Simulation summary

- GaI3 (gallium triiodide) (C2/m): r²SCAN+D4 atomic volume 45 Å^3/atom; vs lab value: GaI3 (P21/c): volume = 41.08 Å³/atom (diffraction)
- Re2O7 (rhenium heptoxide) (I4/mmm): a learned potential, which relaxed it where DFT didn't volume from machine-learning force field relaxation without DFT refinement 12.43 Å^3/atom, MLIP formation energy of the MLIP-relaxed structure -1.344 eV/atom, distance to the convex hull for the structure optimised solely with a machine-learnt potential 150 meV atom⁻¹
- Pt2LaSi (Pnma): r2SCAN meta-GGA magnetic moment 0.0 μB/atom
- Sn2AlRbTe6 (P1): HSE06 hybrid DFT calculated Eg^dir 1.73 eV
- PtCoTe4 (C2/m): r²SCAN+rVV10 magnetic moment 0.0 μB/atom
- LiCrF4 (C2): r²SCAN+U magnetic moment 0.0 μB/atom
- Li8Fe3N6 (C2/c), double counting: following, kelvin: 600: PBEsol+DMFT at 600 K, paramagnetic paramagnetic DMFT band gap 0.0 eV, DMFT long-time local moment along one axis in the paramagnetic state, maximum over sites 2.4 μB, maximum DMFT instantaneous local moment √⟨m_z²⟩ 2.84 μB
- AcCuS2 (Pnma), gap: HSE06, wavelength: 589, thickness: 500: r²SCAN with independent particles and HSE06's gap, at long wavelengths long-wavelength refractive index (IPA) 2.65, independent-particle birefringence Δn in the long-wavelength limit 0.081
- ClO2F3 (Imm2): r²SCAN+rVV10 theoretical density 2.23 g cm⁻³, decomposition energy ΔEd (compound minus competing phases) 244 meV atom⁻¹, cohesive energy 1.88 eV/atom
- SnScRbO4 (Pm): HSE06 hybrid DFT calculated band-gap energy 4.5 eV
- TiZrN2Cl2 (P2_1/m): r²SCAN+rVV10 theoretical density 3.61 g cm⁻³, decomposition energy ΔEd (compound minus competing phases) 50 meV atom⁻¹, cohesive energy 5.84 eV/atom
- BiAg5S4 (Cmc2_1): HSE06 hybrid DFT calculated band-gap energy 1.3 eV
- Al2Pt3Sr (P6/mmm): r2SCAN meta-GGA heat of formation -1.1 eV/atom
- VCuO3 (Im-3): r2SCAN meta-GGA atomic volume 9 Å^3/atom
- FeSb2Se4 (C2/m): r²SCAN+rVV10 atomic volume 25 Å^3/atom
- H3OCoBr3 (R3c), transition: Néel: r²SCAN linear response, mean field T_N^MFA (linear response) 317 K
- KSi2As2 (C2/m): r2SCAN meta-GGA modulus of elasticity in shear 27 GPa, Young modulus 66 GPa
- AgBaGe (P-6m2): r2SCAN meta-GGA modulus of elasticity in shear 17 GPa, Young modulus 46 GPa
- A15 vanadium-gallium: r2SCAN meta-GGA heat of formation -0.2 eV/atom
- ThGaBaRbTe5 (Cmc2_1): HSE06 hybrid DFT calculated band-gap energy 1.3 eV
- FeYSi (P4/nmm): r²SCAN+rVV10 calculated band-gap energy 0.0 eV
- V3GaO6 (P1): r²SCAN+U+rVV10 calculated band-gap energy 1.0 eV
- FeLi2F4 (C2): r²SCAN+U atomic volume 11 Å^3/atom
- (C2H8N)2(Br2)Br2 (P-1): r²SCAN+D4 theoretical density 2.21 g cm⁻³, decomposition energy ΔEd (compound minus competing phases) 94 meV atom⁻¹